[PET-OMAD-S+D3(BJ) (machine-learned potential)] trigonal HfSnS4 [P-3m1], uniaxial strain ε = +0.8% along [11-20]: volume per atom = 20.8 Å^3/atom
[SevenNet-0 (machine-learned potential)] R-Nb2O5, ε_biax = -1% in the (001) plane: total energy per atom referenced to zero strain = 3.078 meV per atom, average of the two in-plane principal stresses (tension taken as positive) = -3.337 GPa
[PET-MAD-S 1.6 (machine-learned potential)] rhombohedral HfTaCSi [R3m]: C44 = 91.19 GPa, Poisson's ratio νH in the Hill approximation = 0.311, polycrystalline longitudinal elastic wave velocity vl = 4.980 km s⁻¹, transverse acoustic velocity vT in polycrystalline form = 2.609 km s⁻¹, elastic Debye temperature θD = 355.8 K
[HSE06] WTe2, atomically thin sheet (remark: doubtful: this k-mesh is coarse for a metal): workfunction = 4.58 eV
[Tersoff (force field)] monoclinic ordered Ge0.25Si0.75 [P2/m] (remark: without LO-TO splitting): ω_max(Γ) = 529 cm^-1 [expt.: Ge0.25Si0.75 (diamond-type random alloy, Fd-3m): highest zone-centre phonon 502 cm⁻¹ (film, 300 K, Raman scattering)]
[LDA] orthorhombic ordered Cs0.2Na0.8 [Immm] (remark: doubtful): N(EF) = 0.575 states/eV per atom
[HSE06] orthorhombic K2Te3 [Pnma], (001) biaxial strain, ε∥ = +2.25%, ε⊥ = 0 (remark: doubtful: the k-points may have missed a band edge, or a crossing of bands): calculated energy band gap = 1.44 eV
[PBE+D3(BJ)] NbWS3Se [P3m1], -2% uniaxial strain along [11-20]: lattice parameter a = 3.256 Å, lattice parameter c = 12.15 Å, mass density = 6.812 g/cm3, mean nearest-neighbour distance = 2.448 Å, minimum distance from Nb to its nearest neighbors = 2.448 Å, maximum distance from Nb to its first-shell neighbors = 2.462 Å
[PBEsol] wurtzite AlAs: volume per atom = 22.8 Å^3/atom [expt.: AlAs (F-43m): volume 22.67 Å³/atom (diffraction)]
[PBE+U] monoclinic CsNi2P6O18 [C2/m]: volume per atom = 14.7 Å^3/atom
[SevenNet-0+D3(BJ) (machine-learned potential)] monoclinic BaZr2O5 [C2/m] (remark: without LO-TO splitting): ω_max(Γ) = 772 cm^-1
[PBEsol] PtSi [Pm-3m] (remark: doubtful: it includes the strain energy of another functional's geometry): ΔEf = -0.27 eV per atom [expt.: PtSi (Pnma): formation enthalpy -120 kJ/mol, or -0.62 eV/atom (298.15 K)]
[mBJ] tetragonal Mg2SnSiAs4 [I-4], ε_biax = -1% in the (110) plane: calculated energy band gap = 1.84 eV
[optB88-vdW] cubic SrIr2 [Fd-3m], uniaxial strain ε = -1.2% along [111] (remark: doubtful: the average over energy may be far from the value at the Fermi level itself, and can even change the other way): average DOS within approximately ±0.2 eV of the Fermi level = 1.032 states/eV per atom
[PBEsol] orthorhombic K2PbO3 [Cmcm]: me* = 0.45 m_e
[SCAN] Mg2PCl [R3m], +1.2% biaxial strain in the (0001) plane: calculated min. direct gap = 0.608 eV
[PBE] tetragonal ordered Hf0.25Zr0.75Se2 [I-42m]: calculated energy band gap = 0.57 eV
[MACE-MPA-0+D3(BJ) (machine-learned potential)] triclinic Ag2ZnSiSe4 [P1]: transverse acoustic velocity vT in polycrystalline form = 1.465 km s⁻¹, elastic Debye temperature θD = 172.0 K
[LDA] L10 NiCu, (100) biaxial strain, ε∥ = +4.5%, ε⊥ = 0 (remark: without LO-TO splitting): ω_max(Γ) = 238 cm^-1
[MACE-MPA-0 (machine-learned potential)] rhombohedral MgBi2SnO6 [R3]: ΔEf = -1.80 eV per atom
[PBEsol] sudburyite (PdSb), initially P63/mmc: elastic Debye temperature θD = 236.3 K
[PBEsol] TaMo3S8, atomically thin sheet, using the TaMo3Se8 cell parameters: average DOS within approximately ±0.2 eV of the Fermi level = 0.249 states/eV per atom
[r2SCAN] beta-Zr2N2S, external pressure of 1.5 GPa: calculated min. direct gap = 1.981 eV
[PBEsol] cubic CdSe [Fm-3m]: average DOS within approximately ±0.2 eV of the Fermi level = 0.312 states/eV per atom, mean Fermi speed = 4.260 10⁵ m/s
[r2SCAN] monoclinic HfW2TiO8 [P2/m], ε_biax = +1.2% in the (001) plane: lattice parameter a = 4.867 Å, lattice constant b = 2.991 Å, lattice parameter c = 9.476 Å, mass density = 8.695 g/cm3, mean nearest-neighbour distance = 1.993 Å, minimum distance from W to its nearest neighbors = 1.917 Å
[MACE-MPA-0 (machine-learned potential)] monoclinic LiZnGa2 [P2/m] (remark: without LO-TO splitting): ω_max(Γ) = 344 cm^-1
[PBEsol] pyrochlore Y2Mn2O7, (110) biaxial strain, ε∥ = +2%, ε⊥ = 0: directional harmonic mean hole mass ⟨1/mh*⟩⁻¹ = 1.872 m_e, max. atomic spin moment ms = 2.816 μ_B, total energy per atom referenced to zero strain = 12.12 meV per atom, average of the two in-plane principal stresses (tension taken as positive) = 8.992 GPa
[PBE] orthorhombic Y3In5N8 [Cmm2], ε_biax = +1.2% in the (001) plane: calculated min. direct gap = 1.108 eV
[PBE0@PBE] tetragonal LaSi2NbO8 [I-4m2]: calculated min. direct gap = 5.111 eV
[r2SCAN] TiIrSi2 [P21/m], +2% biaxial strain in the (001) plane: average DOS within approximately ±0.2 eV of the Fermi level = 0.460 states/eV per atom, total energy per atom referenced to zero strain = 8.706 meV per atom, average of the two in-plane principal stresses (tension taken as positive) = 5.022 GPa
[LDA] tetragonal K3Ca2Cl7 [I4/mmm]: me* = 0.43 m_e
[PET-OMAD-S (machine-learned potential)] hexagonal Zn3TlPAs2 [P-6m2]: C11 = 86.79 GPa, C12 = 58.03 GPa, C13 = 45.38 GPa, C33 = 87.95 GPa, C44 = -4.78 GPa